First-principles data

hexagonal Mg3N3P (space group P6_3/mmc, no. 194), external pressure of 4.5 GPa | SCAN | average volume per atom 12.4 Å^3/atom
Li2HgSiSe4 (space group C2) | PBEsol+D3(BJ) (remark: doubtful: it includes the strain energy of another functional's geometry) | energy relative to the I-42m ordering 6.194 meV/atom
HfCrPd6 (space group P4/mmm) | r²SCAN | average volume per atom 15.4 Å^3/atom
OsO4 (space group C2/c), at 1.5 GPa | HSE06+D3 | average volume per atom 15.4 Å^3/atom [experiment: OsO4 (C2) at ambient pressure: volume 16.43 Å³/atom (diffraction)]